DFT results

At the PBEsol level, Sc2Rh4ZnAl (space group #123) (remark: without LO-TO splitting) shows a highest Γ-point phonon frequency of 348 cm^-1.
At the MACE-MPA-0 (machine-learned potential) level, ordered In0.2Ga0.8P0.2Sb0.8 (space group #82) (remark: without LO-TO splitting) shows a highest Γ-point phonon frequency of 322 cm^-1.
At the PET-OMat-S (machine-learned potential) level, La3YAu4Pb4 (space group #12) (remark: without LO-TO splitting) shows a highest Γ-point phonon frequency of 140 cm^-1.
According to LDA, ordered TaPdAl0.5In0.5 (space group #115) (remark: without LO-TO splitting) has a highest Γ-point phonon frequency of 295 cm^-1.
At the PBEsol level, ordered Ga0.25Al0.75P0.5Sb0.5 (space group #38) (remark: without LO-TO splitting) shows a highest Γ-point phonon frequency of 390 cm^-1.
At the PBEsol level, CeSn (space group #141) (remark: without LO-TO splitting) shows a highest Γ-point phonon frequency of 149 cm^-1.
According to LDA, PuCo3C (space group #221) (remark: without LO-TO splitting) has a highest Γ-point phonon frequency of 520 cm^-1.
According to PBEsol, Gd3O (space group #182) (remark: without LO-TO splitting) has a highest Γ-point phonon frequency of 299 cm^-1.
At the PET-OMat-S (machine-learned potential) level, Ca2NiSi3 (space group #189) (remark: without LO-TO splitting) shows a highest Γ-point phonon frequency of 435 cm^-1.
According to PET-OMat-S+D3(BJ) (machine-learned potential), MgCdZn4Te6 (space group #156) (remark: without LO-TO splitting) has a highest Γ-point phonon frequency of 290 cm^-1.
At the MACE-MPA-0 (machine-learned potential) level, Fe2CoNi9 (space group #123) (remark: without LO-TO splitting) shows a highest Γ-point phonon frequency of 266 cm^-1.
According to r2SCAN, MnRu (space group #221) (at the lattice parameters of MnFe) (remark: without LO-TO splitting) has a highest Γ-point phonon frequency of 295 cm^-1.
According to PBEsol, V2WFe2 (space group #166) (remark: without LO-TO splitting) has a highest Γ-point phonon frequency of 318 cm^-1.
According to MACE-MPA-0 (machine-learned potential), CuNi2In2 (space group #164) (remark: without LO-TO splitting) has a highest Γ-point phonon frequency of 202 cm^-1.
According to PET-OMat-S (machine-learned potential), MnCo7 (space group #229) (remark: without LO-TO splitting) has a highest Γ-point phonon frequency of 295 cm^-1.
At the HSE06 level, Lu4NO3 (space group #221) (remark: without LO-TO splitting) shows a highest Γ-point phonon frequency of 439 cm^-1.
According to PET-OMat-S (machine-learned potential), In2AlSe4 (space group #82) (remark: without LO-TO splitting) has a highest Γ-point phonon frequency of 335 cm^-1.
At the PBEsol level, Fe6PtPd (space group Fm-3m) (remark: without LO-TO splitting) shows a highest Γ-point phonon frequency of 299 cm^-1.
At the Stillinger-Weber (force field) level, wurtzite ZnS (space group P63mc) (-1.5% biaxial strain in the (11-20) plane) (remark: without LO-TO splitting) shows a highest Γ-point phonon frequency of 478 cm^-1. Experiment gives unstrained ZnS (F-43m) a highest zone-centre phonon of 277.5 cm⁻¹ (16 K, Raman scattering).
According to SevenNet-0 (machine-learned potential), Mo7Pt (space group P4/mmm) (remark: without LO-TO splitting) has a highest Γ-point phonon frequency of 200 cm^-1.
According to PBEsol, U2Ta (space group #191) (remark: without LO-TO splitting) has a highest Γ-point phonon frequency of 153 cm^-1.
According to SevenNet-0 (machine-learned potential), Hg2Mg5S7 (space group #119) (remark: without LO-TO splitting) has a highest Γ-point phonon frequency of 347 cm^-1.
According to PBEsol, Hf2FeIr (space group P4/mmm) (remark: without LO-TO splitting) has a highest Γ-point phonon frequency of 177 cm^-1.
At the MACE-MPA-0 (machine-learned potential) level, ZnAlNSe (space group #160) (remark: without LO-TO splitting) shows a highest Γ-point phonon frequency of 549 cm^-1.